Computed values

When ScCuTe2 (P-421m) is calculated with evGW0@r2SCAN, the calculated min. direct gap is 1.119 eV.
We ran B3PW91 on MgSiAs2 (Cm) and found that its calculated min. direct gap is 1.165 eV. Experiment gives MgSiAs2 (I-42d) a band gap of 1.83 eV.
We ran DFT-HSE06 on ScIn2N3 (P3m1) and found that its calculated min. direct gap is 1.649 eV.
We ran optB88-vdW on cubic BaF2 (Fm-3m) (+1.6% biaxial strain in the (110) plane, other dimensions held) and found that its calculated min. direct gap is 6.622 eV. Experimentally, unstrained BaF2 (fluorite, Fm-3m) has a smallest direct gap of 11.0 eV (single crystal, Γ15-Γ1 interband transition, above exciton peak, reflection spectra).
We ran DFT-r2SCAN on Cd2SSe (R3m) (-1.5% biaxial strain in the (0001) plane) and found that its calculated min. direct gap is 1.098 eV.
We ran HSE03 on AlTlSb2 (I-42d) and found that its calculated min. direct gap is 0.201 eV.
We ran LC-ωPBE on MgCu2HfTe4 (I-42m) (-3% biaxial strain in the (001) plane) and found that its calculated min. direct gap is 6.096 eV.
When BaSr2CaSe4 (Cmmm) is calculated with DFT-HSE06, the calculated min. direct gap is 2.917 eV.
When InAl2NAs2 (Imm2) (-2.25% biaxial strain in the (100) plane, other dimensions held) is calculated with DFT-PBEsol, the calculated min. direct gap is 0.321 eV.
When MgTiRhAl (F-43m) is calculated with GW (G0W0@r2SCAN), the calculated min. direct gap is 1.611 eV.
When ZrSe2 (P21/m) is calculated with DFT-HSE06, the calculated min. direct gap is 1.648 eV. In the lab, ZrSe2 (P-3m1) shows a smallest direct gap of 1.61 eV.
We ran DFT-HSE06 on Ba2AuN (R3m) and found that its calculated min. direct gap is 1.486 eV.